Formula & Space group & Case & observed & Method & Result \\
\hline
Al5C3N & P63mc & - & Al5C3N (alloy, P63/mmc): band gap 2.2 eV & HISS & calculated electronic band gap 2.0 eV \\
KRhSe2 & P-3m1 & - & - & DFT-r2SCAN & lowest zone-center optical phonon frequency (negative if imaginary) 100.5 cm^-1 \\
monoclinic RbCN & Cc & - & - & DFT-PBEsol & volume 26 Å³/atom \\
AgAl5 & C2/m & cell parameters taken from NiAl5 & - & DFT-PBEsol & λ 0.353; mean free path le of conduction electrons at 300 K 16.46 nm \\
SrSnS2 & P4/mmm & - & - & DFT-HSE06 & electron effective mass 0.09 m0 \\
V2CrS6 & P-31m & - & - & rVV10 & volume 18 Å³/atom \\
AgCuSn & P-6m2 & - & - & r2SCAN-L & E_f 0.2 eV/atom \\
IrPtAl4 & C2/m & - & - & DFT-HSE06 & volume 14 Å³/atom \\